When undoped Cu2ZnSiS4 (wurtz-stannite, Pmn21) is measured, the band gap is 2.97 eV (300 K, indirect). Ga substituting for Zn in stannite Cu2ZnSiS4 (I-42m) (1 in 4) was studied in HSE06, where its computed largest energy gap near the Fermi level equals 1.078 eV and its computed E<sub>LUMO</sub> − E<sub>HOMO</sub> equals 0.000 eV.
A neutral O vacancy (site 1 of 3) in Ni3Se4O10Cl2 (C2/m) (38-atom cell) was studied in HSE06 (remark: not the ground state), where its computed largest energy gap near the Fermi level equals 2.879 eV, its computed E<sub>LUMO</sub> − E<sub>HOMO</sub> equals 2.879 eV, its total spin moment per cell equals 12 μB and its highest spin moment of any atom equals 1.747 μB.
A Va<sub>O</sub> (q = 0) center (next to 4 Cd) in ordered Cd<sub>0.5</sub>Zn<sub>0.5</sub>O (P-4m2) (32-atom supercell) was studied in HSE06, where its computed largest energy gap near the Fermi level equals 1.885 eV and its computed E<sub>LUMO</sub> − E<sub>HOMO</sub> equals 1.885 eV.
LiScNiSi (F-43m) was studied in HSE06, where its computed largest energy gap near the Fermi level equals 0.940 eV and its computed E<sub>LUMO</sub> − E<sub>HOMO</sub> equals 0.940 eV.
When undoped LiO (P63/mmc) is measured, the optical gap is 3.0 eV (powder, 295 K, UV/Vis diffuse reflectance). Within RS-DDH, a Mg<sub>Li</sub> center in LiO (C2/m) (dopant: Mg, 6.25%) is found to have a computed largest energy gap near the Fermi level of 5.092 eV, a computed E<sub>LUMO</sub> − E<sub>HOMO</sub> of 5.092 eV, a total spin moment per cell of 1 μB and a highest spin moment of any atom of 0.503 μB.
Within HSE06+D3(BJ), a Se<sub>Pt</sub> (q = 0) center (site 1 of 3) in ordered PtS<sub>0.8</sub>Se<sub>1.2</sub> (P-3m1) (45-atom supercell) is found to have a computed largest energy gap near the Fermi level of 0.549 eV and a computed E<sub>LUMO</sub> − E<sub>HOMO</sub> of 0.549 eV.
In the lab, CrSi2 (P6222) shows a band gap of 0.35 eV (C40, single crystal). Within TASK, C40 CrSi<sub>2</sub> (P6<sub>2</sub>22) is found to have a computed largest energy gap near the Fermi level of 0.583 eV and a computed E<sub>LUMO</sub> − E<sub>HOMO</sub> of 0.583 eV.
In the lab, undoped YCuO2 (phase not stated) shows an optical gap of 3.5 eV. Within r²SCAN, an As<sub>O</sub> center in hexagonal delafossite YCuO<sub>2</sub> (substitution level 1/16) is found to have a computed largest energy gap near the Fermi level of 1.350 eV and a computed E<sub>LUMO</sub> − E<sub>HOMO</sub> of 0.000 eV.
As measured, undoped TiO2 (anatase, I41/amd) has a band gap of 3.14 eV (powder, single-beam photoacoustic spectroscopy). Within HSE03, a Mg<sub>Ti</sub> center in anatase TiO<sub>2</sub> (I4<sub>1</sub>/amd) (substitution level 1/10) is found to have a computed largest energy gap near the Fermi level of 2.712 eV, a computed E<sub>LUMO</sub> − E<sub>HOMO</sub> of 0.031 eV, a total spin moment per cell of 1.999 μB and a highest spin moment of any atom of 0.340 μB.
Within PBEsol, a neutral Mg-on-Zn antisite (site 3 of 3) in MgHgZn3Te5 (Cm) (30-atom cell) is found to have a computed largest energy gap near the Fermi level of 0.566 eV and a computed E<sub>LUMO</sub> − E<sub>HOMO</sub> of 0.566 eV.
Within HSE06, a Bi<sub>Si</sub> center in Cu<sub>2</sub>CdSiSe<sub>2</sub>Te<sub>2</sub> (C2) (substitution level 1/5) is found to have a computed largest energy gap near the Fermi level of 0.790 eV and a highest spin moment of any atom of 0.146 μB.
A Pt<sub>Ag</sub> center in Ca<sub>2</sub>AgO<sub>6</sub>I (R3) (substitution level 1/4) was studied in HSE06, where its computed largest energy gap near the Fermi level equals 1.456 eV, its computed E<sub>LUMO</sub> − E<sub>HOMO</sub> equals 1.456 eV, its total spin moment per cell equals 1 μB and its highest spin moment of any atom equals 0.699 μB.